First-principles data

| formula | symmetry | system | experimental value | method | remark | result |
|---|---|---|---|---|---|---|
| HfPd<sub>6</sub>Ti | P4/mmm | - | - | vdW-DF2 | - | DOS within ~0.4 eV of E<sub>F</sub> 0.796 states/eV per atom |
| NiAl | I41/amd | Pt substituting for Ni, 1 in 18 | - | PBEsol | - | DOS within ~0.4 eV of E<sub>F</sub> 0.275 states/eV per atom |
| AgAu<sub>3</sub> | Cmmm | neutral gold monovacancy (VAu) (next to 4 Ag and 8 Au), 32-atom simulation cell | - | WC | - | DOS within ~0.4 eV of E<sub>F</sub> 0.270 states/eV per atom |
| CuHf<sub>4</sub>Si | P4/mcc | neutral oxygen in an interstitial position (O<sub>i</sub>), 24-atom simulation cell | - | optB88-vdW | - | DOS within ~0.4 eV of E<sub>F</sub> 0.851 states/eV per atom |
| C<sub>11</sub>NO<sub>3</sub>Zr<sub>15</sub> | Cm | - | - | HISS | - | DOS within ~0.4 eV of E<sub>F</sub> 0.231 states/eV per atom |
| GaInPd<sub>12</sub>W<sub>2</sub> | I4/mmm | - | - | r²SCAN-L | - | DOS within ~0.4 eV of E<sub>F</sub> 0.678 states/eV per atom; energy of mixing ΔE<sub>mix</sub> (reference states: WPd<sub>6</sub>In and WPd<sub>6</sub>Ga, both in space group P4/mmm) 4.056 meV per atom |
| Pt<sub>9</sub>Ti<sub>2</sub>Zn | P4/mmm | neutral platinum monovacancy (VPt) (site 1 of 4), 24-atom simulation cell | - | r²SCAN | - | DOS within ~0.4 eV of E<sub>F</sub> 0.534 states/eV per atom |
| Al<sub>3</sub>Hf<sub>12</sub>Mg | P4/mmm | neutral interstitial hafnium (Hf<sub>i</sub>), 32-atom simulation cell | - | PBEsol | - | DOS within ~0.4 eV of E<sub>F</sub> 0.871 states/eV per atom |
| C<sub>3</sub>Hf<sub>6</sub>N<sub>4</sub>Zr | C2/m | neutral carbon monovacancy (VC) (site 2 of 2), 42-atom simulation cell | - | vdW-DF2 | - | DOS within ~0.4 eV of E<sub>F</sub> 0.249 states/eV per atom |
| NiSiV | P3m1 | aluminum replacing silicon (Al<sub>Si</sub>) (next to 4 Ni and 6 V), sublattice concentration 1/12 | - | N12 | - | DOS within ~0.4 eV of E<sub>F</sub> 0.784 states/eV per atom; spin polarisation in the vicinity of the Fermi level -0.57 %; M<sub>tot</sub> per cell 1.939 μB; max. atomic spin moment m<sub>s</sub> 0.279 μB |
| ZnV2O4 | I41/amd | - | ordered moment = 0.65 μB (for V, 1.8 K, neutron powder diffraction) | r²SCAN | - | DOS within ~0.4 eV of E<sub>F</sub> 0.457 states/eV per atom; max. atomic spin moment m<sub>s</sub> 1.727 μB |
| Ir<sub>3</sub>V | Pm-3m | iron replacing iridium (Fe<sub>Ir</sub>), 8.33% Fe doping | - | r²SCAN | - | DOS within ~0.4 eV of E<sub>F</sub> 0.630 states/eV per atom; spin polarisation in the vicinity of the Fermi level -20.07 %; M<sub>tot</sub> per cell 1.578 μB; max. atomic spin moment m<sub>s</sub> 2.695 μB |
| Fe<sub>3</sub>RuTa<sub>2</sub> | P6<sub>3</sub>/mmc | - | - | PBEsol | - | DOS within ~0.4 eV of E<sub>F</sub> 1.218 states/eV per atom; spin polarisation in the vicinity of the Fermi level -3.45 %; max. atomic spin moment m<sub>s</sub> 0.493 μB |
| CuFe<sub>2</sub>Ni<sub>9</sub> | P4/mmm | - | - | r²SCAN | - | DOS within ~0.4 eV of E<sub>F</sub> 0.696 states/eV per atom; spin polarisation in the vicinity of the Fermi level -60.23 %; max. atomic spin moment m<sub>s</sub> 3.095 μB |
| Ca2IrNi4Sb3 | C222 | - | - | HISS | - | DOS within ~0.4 eV of E<sub>F</sub> 0.549 states/eV per atom |
| six-layer hexagonal BaO<sub>3</sub>Ru | - | sulfur replacing oxygen (SO) (site 2 of 2), sublattice concentration 1/18 | - | PBEsol | - | DOS within ~0.4 eV of E<sub>F</sub> 0.659 states/eV per atom |
| BaAu4In6 | P-6m2 | Ag substituting for In (11-fold site), 1 in 18 | - | HSE06 | - | DOS within ~0.4 eV of E<sub>F</sub> 0.318 states/eV per atom |
| C<sub>2</sub>MoW<sub>3</sub> | P2/m | neutral tungsten monovacancy (VW) (site 1 of 3), 36-atom simulation cell | - | r²SCAN+D3(BJ) | - | DOS within ~0.4 eV of E<sub>F</sub> 0.469 states/eV per atom |
| xifengite (Fe<sub>5</sub>Si<sub>3</sub>) | - | - | ordered moment = 1.05 μB (Mn5Si3 type, for Fe, one of two inequivalent Fe sites) | r²SCAN | - | DOS within ~0.4 eV of E<sub>F</sub> 0.696 states/eV per atom; spin polarisation in the vicinity of the Fermi level -60.68 %; max. atomic spin moment m<sub>s</sub> 2.307 μB |
| Bi<sub>5</sub>La<sub>3</sub>Mg | P6<sub>3</sub>/mcm | cadmium replacing magnesium (CdMg), sublattice concentration 1/4 | - | PBEsol | - | DOS within ~0.4 eV of E<sub>F</sub> 0.574 states/eV per atom |
| D022 NbAl3 | I4/mmm | In substituting for Al (site 2 of 2), 3.7% In | - | HSE06 | - | DOS within ~0.4 eV of E<sub>F</sub> 0.129 states/eV per atom |
| Cu<sub>4</sub>In<sub>3</sub>Sb<sub>2</sub>Sn<sub>3</sub> | Cm | - | - | HSEsol | - | DOS within ~0.4 eV of E<sub>F</sub> 0.314 states/eV per atom |
| PdAl6Ge2 | P31m | neutral Ge vacancy, 27-atom cell | - | HSE06 | - | DOS within ~0.4 eV of E<sub>F</sub> 0.233 states/eV per atom |
| AlCa<sub>2</sub>Rh<sub>3</sub> | R-3m | zinc replacing aluminum (ZnAl), sublattice concentration 1/4 | - | PBEsol | - | DOS within ~0.4 eV of E<sub>F</sub> 0.735 states/eV per atom |
| C<sub>3</sub>NS<sub>4</sub>Y<sub>8</sub> | R-3m | neutral sulfur monovacancy (VS) (site 1 of 2), 32-atom simulation cell | - | r²SCAN+SOC | - | DOS within ~0.4 eV of E<sub>F</sub> 0.204 states/eV per atom |
| La<sub>2</sub>Ni<sub>2</sub>O<sub>5</sub> | C2/c | - | - | PBEsol | doubtful: the moment doesn't fit the electron count, so bands are partly filled on this k-mesh | DOS within ~0.4 eV of E<sub>F</sub> 0.249 states/eV per atom; spin polarisation in the vicinity of the Fermi level -39.96 %; max. atomic spin moment m<sub>s</sub> 0.989 μB |
| AgLa<sub>2</sub>Si<sub>2</sub> | P4/mbm | neutral antisite silver on the silicon sublattice (AgSi), 30-atom simulation cell | - | HSE06 | - | DOS within ~0.4 eV of E<sub>F</sub> 0.476 states/eV per atom |
| Sn<sub>5</sub>Te<sub>6</sub> | C2/m | indium replacing tin (InSn) (site 1 of 3), sublattice concentration 1/15 | - | rev-vdW-DF2 | - | DOS within ~0.4 eV of E<sub>F</sub> 0.485 states/eV per atom |
| Mo<sub>3</sub>Ta<sub>4</sub>W<sub>2</sub> | P-3m1 | hafnium replacing tantalum (HfTa) (next to 7 Mo, 4 Ta and 3 W), 6.25% Hf doping | - | HSE06 | - | DOS within ~0.4 eV of E<sub>F</sub> 0.557 states/eV per atom |
| Ga<sub>5</sub>InN<sub>5</sub>Sb | P3m1 | neutral gallium monovacancy (VGa) (site 3 of 5), 36-atom simulation cell | - | r²SCAN | - | DOS within ~0.4 eV of E<sub>F</sub> 0.294 states/eV per atom |
| Heusler NbCo2Al | Fm-3m | neutral H interstitial, 32-atom cell | - | LDA | - | DOS within ~0.4 eV of E<sub>F</sub> 0.776 states/eV per atom; spin polarisation in the vicinity of the Fermi level -7.17 %; M<sub>tot</sub> per cell 13.04 μB; max. atomic spin moment m<sub>s</sub> 0.859 μB |
| BGaZr<sub>4</sub> | P4/mcc | - | - | LAK | - | DOS within ~0.4 eV of E<sub>F</sub> 0.955 states/eV per atom |